According to r2SCAN, Ti6Nb2CN7 (space group R-3m) has a calculated E_gap of 0.00 eV.
At the r2SCAN level, SrAl12O19 (space group P6_3mc) shows a calculated E_gap of 5.55 eV. In experiments on SrAl12O19 (magnetoplumbite, P63/mmc), the band gap is 7.6 eV (approximate).
At the HSE06 level, MgAgSb (space group I-4c2) shows a calculated E_gap of 0.30 eV. In the lab, it shows a band gap of 0.16 eV (estimate from experiment).
According to HSEsol, CsCuZnTiS4 (space group Pc) has a calculated E_gap of 3.01 eV.
At the r2SCAN level, CeHf7O16 (space group P-42m) shows a calculated E_gap of 2.68 eV.
At the HSE06 level, ZnAl2SnSb4 (space group P-42m) shows a calculated E_gap of 0.34 eV.
According to HSE06, Fe2CoAs2P4 (space group P-1) has a calculated E_gap of 1.42 eV.
At the LDA level, La3Rh9SiB5 (space group P-62m) shows a calculated E_gap of 0.00 eV.